DFT results

Within r2SCAN, Fe substituting for V in Zr2TiVN4 (space group R3m) (1 in 4) (remark: doubtful: the cells may be in different spin or electronic states, so their differences needn't come from the stated change) is found to have a lattice constant a of 3.150 Å, a lattice constant c of 30.08 Å, a mean distance from the doped site to its 6 nearest neighbours of 2.206 Å and a change in volume per atom of 2.043 %.
LiVSe2(11-20) surface (space group R3m) (16.8 Å thick film) was studied in LDA, where its ionization potential equals 4.72 eV.
A 2D sheet of AlCl3 (aluminum chloride) (space group R-3) (1-layer-thick film) was studied in HSE06+D3, where its mean distance to the nearest neighbour equals 2.321 Å, its height between the outermost atoms equals 2.650 Å and its lattice constant a equals 5.952 Å.
Within HISS, a substitutional nitrogen impurity at the oxygen site in K4IrO4 (space group C2/m) (site fraction 1/16) is found to have a calculated widest gap near the Fermi level of 2.874 eV, a calculated gap between filled and empty levels of 2.874 eV, a net spin moment of the cell of 9 μB and a largest spin moment on one atom of 1.527 μB.
Within PBEsol, a substitutional sulfur impurity at the phosphorus site (site 2 of 3) in In4Al2P3As3 (space group Pmm2) (site fraction 1/6) is found to have a substitution energy of 0.20 eV.
As measured, Ni (Fm-3m) has a C44 of 125 GPa (cubic, single crystal, 298 K), an ordered moment of 0.62 μB (for Ni, neutron scattering), a Poisson's ratio of 0.31 (polycrystal, 295 K), a longitudinal speed of sound of 6.04 km/s (polycrystal, 295 K), a transverse speed of sound of 3 km/s (polycrystal, 295 K) and a Debye temperature of 450 K (calorimetric, low-temperature limit). Within r2SCAN, Ni (nickel) is found to have an elastic constant C44 of 142.2 GPa, a largest spin moment on one atom of 0.750 μB, a Poisson's ratio (Hill average) of 0.290, a longitudinal speed of sound in a polycrystal of 6.235 km/s, a transverse speed of sound in a polycrystal of 3.388 km/s and an elastic Debye temperature of 513.3 K.
Within PET-MAD-S 1.6 (machine-learned potential), a substitutional hafnium impurity at the titanium site (site 2 of 4) in Ti4Cu3Al (space group P4mm) (site fraction 1/16) is found to have a substitution energy of 0.06 eV.
Within PBEsol, Heusler TaCo2Ga is found to have a net magnetic moment of 0.49 μB per atom.
A neutral phosphorus vacancy (site 3 of 4) in InAl6P7 (space group I-4m2) (relative to the pure elements, supercell of 28 atoms) was studied in PBEsol, where its formation energy equals 3.92 eV.
Zn substituting for Pt in Mg5YPt (space group Cmcm) (1 in 6) was studied in HSEsol, where its density of states within about 0.4 eV of the Fermi level equals 0.411 states/eV per atom.
Rb2NiBi2 (space group Cmcm) was studied in r2SCAN, where its net magnetic moment equals 0.01 μB per atom.
A neutral gold vacancy (2-fold site) in ScAuOSe (space group P2_1) (32-site supercell) was studied in r2SCAN+D3(BJ)-ATM (remark: doubtful), where its net spin moment of the cell equals 0.333 μB and its largest spin moment on one atom equals 0.087 μB.
A neutral cobalt vacancy (next to 4 Al and 4 Ga) in ordered CoGa0.25Al0.75 (space group Pmmm) (32-site supercell) was studied in r2SCAN, where its mean outward shift of the defect site's first shell of neighbours equals -0.080 Å and its largest shift of a host atom equals 0.092 Å.
ZrPt2S2Se4 (space group Cm) was studied in sX-LDA, where its calculated smallest direct gap equals 1.129 eV.
La2ScPdO6 (space group C2/m) was studied in PBEsol+DMFT, where its largest lasting moment of a d shell in the paramagnet equals 0.743 μB and its largest instantaneous moment of a d shell equals 1.178 μB.
Within SevenNet-l3i5 (machine-learned potential), a neutral oxygen interstitial defect in YRhPtSi2 (space group I-4m2) (relative to the pure elements, supercell of 25 atoms) is found to have a formation energy of -1.91 eV.